{"compound": "R-3c LaCuO3(01-12) on I4/mmm Hf3Te2(001), fit 2", "method": "r2SCAN+rVV10", "separation work [J/m²]": 0.713, "minimum interfacial distance [angstrom]": 3.21, "ΔΦ (LaCuO3 relative to Hf3Te2) [eV]": 1.84}
{"compound": "NdOBr(001) on a MgGeAs2(100) substrate", "method": "r2SCAN+rVV10", "separation work [J/m²]": 0.338, "minimum interfacial distance [angstrom]": 2.98, "interface dipole barrier [eV]": -0.113}
{"compound": "ThSe(100) on a Dy2O3(110) substrate", "method": "r2SCAN+rVV10", "minimum interfacial distance [angstrom]": 2.22, "interface dipole barrier [eV]": 1.25}
{"compound": "Fd-3m CoAl2O4(100) on Fd-3m Ge(100)", "method": "r2SCAN+rVV10", "separation work [J/m²]": 1.65, "minimum interfacial distance [angstrom]": 1.85, "interface dipole barrier [eV]": 1.31}
{"compound": "P63/mmc PtSn(10-11) on Fm-3m NiO(100)", "method": "r2SCAN+rVV10", "remark": "this method failed a lab check: work of separation", "separation work [J/m²]": 1.42}
{"compound": "In(110) on a Sc5Si3(0001) substrate, fit 2", "method": "r2SCAN+rVV10", "separation work [J/m²]": 2.15, "minimum interfacial distance [angstrom]": 2.75, "ΔΦ (In relative to Sc5Si3) [eV]": 1.61}
{"compound": "Fm-3m BaS(100) on Fd-3m Si(100), fit 3", "method": "r2SCAN+rVV10 with HSE06 band edges", "valence band lineup (BaS measured from Si) [eV]": -1.17, "conduction band lineup (BaS measured from Si) [eV]": 0.779}
{"compound": "monolayer ZrSSe stacked on monolayer PtSe2", "method": "HSE06 with r2SCAN's spin-orbit shift", "calculated band gap E_g of PtSe2 [eV]": 1.74, "calculated band gap E_g of ZrSSe [eV]": 1.38}
{"compound": "Sc2Ge2O7", "space_group": "P21/c, #14", "method": "r2SCAN", "formation energy from the elements [eV/atom]": -2.74}
{"compound": "RhTe(10-10)/RbAu(110)", "method": "r2SCAN+rVV10 with HSE06 band edges", "remark": "this method failed a lab check: a barrier's change between two metals on one substrate", "n-type SBH [eV]": -0.0956, "p-type SBH [eV]": 0.276}
{"compound": "Ti3C2", "space_group": "P-3m1, #164", "system": "no spin", "method": "r2SCAN", "density ρ [g/cm³]": 4.61, "cohesive energy [eV/atom]": 6.70, "D(E_F) [per eV per atom]": 0.589}
{"compound": "orthorhombic LaScO3", "method": "an optimally tuned hybrid with spin-orbit coupling", "calculated band gap [eV]": 6.38, "measured": "band gap = 6.0 eV (onset of optical conductivity)"}
{"compound": "MgTe2(100) on a CuAlTe2(110) substrate", "method": "r2SCAN+rVV10", "separation work [J/m²]": 0.382, "minimum interfacial distance [angstrom]": 2.56, "interface dipole barrier [eV]": -0.160}
{"compound": "Pm-3m Pd3Sn(100) on Fm-3m SrO(100)", "method": "r2SCAN+rVV10", "remark": "this method failed a lab check: work of separation", "separation work [J/m²]": 1.17}
{"compound": "Fe5CoGa2", "space_group": "R3m", "method": "r2SCAN", "mean atomic volume [Å3/atom]": 11.9}
{"compound": "Pm-3m ScPt3(100) on I4mm Pb2ZrTiO6(110) [perovskite (100)]", "method": "r2SCAN+rVV10", "remark": "this method failed a lab check: work of separation", "separation work [J/m²]": 2.38}